At the DFT-r2SCAN level, Va_O^0 (site 4 of 8) in Al2TaNbO8 [Cm] (simulation box of 36 atoms) shows a calculated widest gap in the density of states around EF of 2.803 eV and a calculated ε(lowest unoccupied) − ε(highest occupied) of 1.168 eV. According to DFT-PBE, the (001) surface of Sr2PdO3 [Immm] (6.4 Å film) has an ionisation energy of 2.82 eV. According to MACE-MPA-0 (machine-learned potential), a neutral Ta-on-Ag antisite in Ta2Ag [Cmmm] (36-atom cell, Ag-rich) has an energy of formation of -1.06 eV. At the HSE06@PBE level, a neutral O vacancy (next to 3 Ga) in AlGaMgO4 [R3m] (28-atom cell) shows a calculated widest gap in the density of states around EF of 3.263 eV and a calculated ε(lowest unoccupied) − ε(highest occupied) of 3.263 eV. At the DFT-PBE level, Ti2AuCu(110) [P4mm] (4.5 Å thick film) shows a density of states N(E) averaged over approximately EF ± 0.2 eV of 1.178 states/eV per atom. According to DFT-PBEsol, HfW2TiO8(010) [Cmmm] (6.9 Å thick film) has a vacuum work function of 5.10 eV. At the SevenNet-l3i5 (machine-learned potential) level, RhCo [P-6m2] shows a bulk modulus B of 184 GPa. At the LAK level, rock-salt SrO(001) [Fm-3m] (7.8 Å thick film) shows an electron affinity (EA) of 1.22 eV. Experiment gives SrO (Fm-3m) an electron affinity of 1 eV. At the DFT-PBE level, Co2Cu [P2/m] shows an atomic volume of 11.3 Å3/atom. According to revPBE, CoP [Pnma] has a density of states N(E) averaged over approximately EF ± 0.2 eV of 0.492 states/eV per atom. According to DFT-PBEsol, GaP(110) (5.8 Å thick film) has an electron affinity (EA) of 5.07 eV. When the (110) surface of GaP (F-43m) is measured, the electron affinity is 3.74 eV ((110) face, photoemission ionisation energy less the band gap). At the DFT-PBEsol level, TiN shows a unit-cell edge length a of 4.206 Å, a D_calc of 5.524 g/cm^3, a nearest-neighbor distance averaged over all atoms of 2.103 Å and an average distance from Ti to its 6 nearest neighbors of 2.103 Å. Measurements on TiN (Fm-3m) find a = 4.244 Å and a density of 5.43 g/cm³ (face-centred cubic). According to DFT-PBEsol, CaMgSiCO6 [R3] has a conduction-band effective mass of 0.75 m0. According to PBE0@PBE, the (10-10) surface of Mg6SeTe5 [P-3m1] (7.1 Å film) has a calculated VBM–CBM gap of 2.37 eV. At the DFT-PBEsol level, As_Al^0 (site 2 of 2) in GaAl2B2As5 [Imm2] (simulation box of 50 atoms) shows a mean outward relaxation of the nearest neighbours around the defect of 0.121 Å and a largest host-atom relaxation distance of 0.140 Å. According to rev-vdW-DF2, ScFeCl6 [R3] has an atomic volume of 23.9 Å3/atom. At the DFT-PBE level, Va_Tl^0 in Pt5TlSi [P4/mmm] (biaxially strained by +2.25% in the (001) plane (ordered-cell indices), supercell of 28 atoms) shows a density of states N(E) averaged over approximately EF ± 0.4 eV of 0.642 states/eV per atom. According to DFT-r2SCAN, Va_Ta^0 in NbTaTi2Si4 [Pmmm] (simulation box of 32 atoms) has a mean outward relaxation of the nearest neighbours around the defect of 0.030 Å and a largest host-atom relaxation distance of 0.243 Å. At the DFT-PBE level, CdInAlO4 [R3m] shows a Debye temperature ΘD from the average sound velocity of 368.3 K. According to HSE06@PBE, InGa2N3(010) [Imm2] (10.0 Å thick film) has an ionisation energy of 6.65 eV. According to DFT-PBE, CdSnO3 [C2/m] has a G_VRH of 19.92 GPa, an E_Hill of 54.12 GPa, a Hill-averaged Poisson ratio of 0.358, a longitudinal acoustic velocity (polycrystalline average) of 3.751 km/s and a vt (polycrystal) of 1.763 km/s. Experiment gives CdSnO3 (perovskite structure, Pnma) a longitudinal speed of sound of 6.33 km/s (polycrystal) and a transverse speed of sound of 3.38 km/s (polycrystal). At the PET-MAD-S 1.6 (machine-learned potential) level, Cl_Se in Re2S3Se [Pm] (1/4 substitution) (remark: doubtful: it includes the strain energy of another functional's geometry) shows a substitution energy of 0.21 eV. At the PET-OMat-S (machine-learned potential) level, Te_W^0 in WMoSe2Te2 [P-6m2] (24-atom supercell, referenced to the pure elements) (remark: doubtful: it includes the strain energy of another functional's geometry) shows an energy of formation of 4.19 eV. According to DFT (LDA), a 2D sheet of YInTe2Cl2 [Pc] (1-layer slab) (remark: doubtful) has an electron affinity (EA) of 4.17 eV.